PBEsol gives monoclinic Co2Pt3 in #12 (remark: without LO-TO splitting) a highest optical phonon frequency at Γ of 219 1/cm.

PET-MAD-S 1.6 (machine-learned potential) predicts that monoclinic RbAlP in #12 has a ΔHf of -0.59 eV atom⁻¹.

r2SCAN+D3(BJ) predicts that triclinic ordered Cd0.375Hg0.625O in #1 (at p = 2 GPa) has a volume per atom of 14.3 Å^3/atom.

r2SCAN predicts that NbPtS3Se in P3m1 (remark: doubtful: it includes the strain energy of another functional's geometry) has a ΔHf of -0.77 eV atom⁻¹.

rVV10 predicts that orthorhombic C2N2S3 in #62 (at p = 6 GPa) has a volume per atom of 15.2 Å^3/atom. Experimentally, C2N2S3 (Pnma) at ambient pressure has a volume of 20.20 Å³/atom (diffraction).

optB86b-vdW gives monoclinic SiMnSe4 in #12 (biaxial ε∥ = +1%, (100) plane) a computed bandgap energy of 0.00 eV.

r2SCAN+D3(BJ) gives cubic CuZrF6 in Fm-3m a DOS within ~0.2 eV of EF of 0.528 states/eV per atom, a spin polarization ratio near the Fermi energy of -100 %, a highest spin magnetic moment among all atomic sites of 0.816 μ_B and an energy difference ΔE with respect to the P-3 phase of -83.54 meV atom⁻¹.

PBEsol gives orthorhombic ZrSnSi6C4Ge4 in #38 a DOS within ~0.4 eV of EF of 0.267 states/eV per atom.

r2SCAN predicts that Mg4SSe3 in Amm2 has a hole effective mass (harmonic mean over directions) of 0.608 m0.

r2SCAN gives tetragonal BaMgSbH in #129 a hole effective mass (harmonic mean over directions) of 0.440 m0, a VRH shear modulus G of 22.87 GPa, a modulus of elasticity (Hill average) of 55.63 GPa, an elastic stiffness c11 of 84.84 GPa and an elastic stiffness c12 of 13.29 GPa.

HSE06+BSE gives InGaO3 in Cmc21 a real part of the complex refractive index at 589 nm with excitonic effects of 2.016.

PBEsol gives orthorhombic Pd3Ag2Sn in #65 a frequency of the lowest Γ-point optical mode (negative values denote imaginary frequencies) of 91.68 1/cm.

SG4 gives KIn3As2Se2 in P-4m2 a volume per atom of 31.6 Å^3/atom.

MACE-MPA-0 (machine-learned potential) gives trigonal Ti3MoRu2 in #164 (remark: without LO-TO splitting) a highest optical phonon frequency at Γ of 251 1/cm.

PET-OMat-S (machine-learned potential) predicts that orthorhombic CsLaAs in #44 has a frequency of the lowest Γ-point optical mode (negative values denote imaginary frequencies) of -66.13 1/cm.

MS2 predicts that rhombohedral ordered In0.5Ga0.5N in #160 (shear strain of +3.6% between the [11-20] and [1-100] directions) (remark: doubtful: the gap is so narrow that the bands may be crossed or inverted) has a computed lowest direct bandgap of 0.083 eV. Experiment gives In0.5Ga0.5N (alloy, wurtzite, P63mc) a band gap of 1.75 eV (film, 295 K, optical absorption).